{"compound": "tetragonal Cu₂CaSi₂", "space_group": "I4/mmm, tetragonal", "system": "(1 0 0) surface, 6.1 Å slab", "method": "DFT (LDA)", "density of electronic states g(E) within roughly 0.2 eV on either side of the Fermi level [states/eV per atom]": 0.363}
{"compound": "zinc-blende InAs", "system": "(1 1 0) surface, 10.9 Å slab", "method": "HSE06+D3(BJ)", "calculated band gap E_g [eV]": 1.18, "experiment": "bulk InAs (sphalerite, F-43m): band gap = 0.36 eV (at Γ)"}
{"compound": "InAl2P3", "space_group": "Cm", "method": "DFT-r2SCAN", "calculated largest spacing between adjacent energy levels near the Fermi level [eV]": 2.127, "calculated highest occupied to lowest unoccupied eigenvalue gap [eV]": 2.127}
{"compound": "Mg3ZnCd2S3Se3", "space_group": "P31m", "method": "DFT-PBEsol", "longitudinal wave velocity of the polycrystalline aggregate [km/s]": 4.473, "transverse wave speed c_T in a polycrystalline solid [km/s]": 2.106, "Θ_D (elastic) [K]": 243.5}
{"compound": "MgZn4O5", "space_group": "C2/m", "system": "(100) surface, 8.7 Å film", "method": "DFT-PBEsol", "surface energy [J m⁻²]": 2.04}
{"compound": "cubic spinel In₂CdO₄", "system": "Cd_In[0] defect, simulation box of 28 atoms", "method": "DFT-PBEsol", "average displacement of first-nearest-neighbor atoms away from the defect site [Å]": 0.065, "largest atomic shift in the host crystal [Å]": 0.067}
{"compound": "monoclinic Sn₃SSe₅", "space_group": "Cm, monoclinic", "system": "two-dimensional (2D) nanosheet, 1 monolayer", "method": "MACE-MPA-0+D3(BJ) (machine-learned potential)", "cleavage energy E_cl [J m⁻²]": 0.38}
{"compound": "monoclinic Nb₂TaNa₂KO₉", "space_group": "Pm, monoclinic", "method": "revTPSS", "remark": "doubtful: it includes the strain energy of another functional's geometry", "heat of formation [eV atom⁻¹]": -2.42}
{"compound": "hexagonal CuAu", "space_group": "P-6m2, hexagonal", "system": "(11-20) surface, 4.3 Å slab", "method": "DFT-PBE", "surface energy [J m⁻²]": 1.00}
{"compound": "SnO₂", "system": "(100) surface slab, roughly 7 Å in thickness, outermost O sites occupied by S", "method": "PBE0@PBE", "electron affinity [eV]": 5.32}
{"compound": "beta-Sn", "space_group": "I41/amd", "system": "(100) surface, 17.8 Å film", "method": "DFT (LDA)", "work function Φ [eV]": 4.40, "experiment": "work function = 4.4 eV ((100) face)"}
{"compound": "trigonal Gd₈O₈SeS₃", "space_group": "P-3m1, trigonal", "method": "DFT-PBE", "magnetic moment [Bohr magnetons per atom]": 2.80}
{"compound": "bcc Mo", "system": "(1 1 0) surface, 11.1 Å slab", "method": "r2SCAN+D3(BJ)-ATM", "work function Φ [eV]": 4.52, "experiment": "work function = 4.95 eV ((110) face)"}
{"compound": "tetragonal Hf₂GeSiO₈", "space_group": "I-4, tetragonal", "system": "Vac_Hf[0] defect (site 1 of 2), simulation box of 24 atoms", "method": "DFT-PBE", "remark": "doubtful", "total spin magnetic moment of the cell [Bohr magnetons]": 2.067}
{"compound": "rhombohedral ordered Mg₀.₅Zn₀.₅Se", "space_group": "R3m, rhombohedral", "system": "(11-20) surface, 16.6 Å slab", "method": "HSE06@PBE", "calculated minimum direct energy gap [eV]": 2.834}
{"compound": "monoclinic V₂NbTaO₁₀", "space_group": "Pm, monoclinic", "method": "DFT-PBE", "a-axis lattice constant [Å]": 3.877, "b lattice parameter [Å]": 6.881, "lattice constant c [Å]": 7.023}
{"compound": "La2ScTiO6", "space_group": "I4/m", "method": "DFT-r2SCAN", "magnetic moment [Bohr magnetons per atom]": 0.10}
{"compound": "FeB-type HfSi", "system": "Zr_Hf defect, 1 out of 16", "method": "DFT-r2SCAN", "substitution energy [eV]": -0.25}
{"compound": "orthorhombic BiNaS₂", "space_group": "Fdd2, orthorhombic", "system": "(1 0 0) surface, 9.9 Å slab", "method": "DFT-r2SCAN", "ionization potential [eV]": 4.88}
{"compound": "monoclinic TiHfGeSi₃", "space_group": "C2, monoclinic", "system": "Hf_Ge[0] defect, 36-atom cell, μ_i = μ_i(pure element)", "method": "DFT-PBE", "remark": "doubtful: it includes the strain energy of another functional's geometry", "formation enthalpy [eV]": 1.29}
{"compound": "B20 CoGe", "system": "(0 0 1) surface, 6.9 Å slab", "method": "DFT-r2SCAN", "magnetic moment [Bohr magnetons per atom]": 0.43}
{"compound": "tetragonal InScY₂N₄", "space_group": "P4mm, tetragonal", "system": "(1 1 0) surface, 4.7 Å slab", "method": "DFT-PBEsol", "surface energy [J m⁻²]": 1.00}
{"compound": "orthorhombic ordered Hf₀.₅Zr₀.₅O₂", "space_group": "Pmmn, orthorhombic", "system": "(1 0 0) surface, 5.4 Å slab", "method": "DFT-PBEsol", "surface energy [J m⁻²]": 1.83}
{"compound": "trigonal MgCd₂S₃", "space_group": "P3m1, trigonal", "system": "Vac_Mg[0] defect, simulation box of 24 atoms", "method": "DFT-PBEsol", "remark": "doubtful: the moment doesn't fit the electron count, so bands are partly filled on this k-mesh", "total spin magnetic moment of the cell [Bohr magnetons]": 1.505, "largest atomic spin magnetic moment [Bohr magnetons]": 0.219}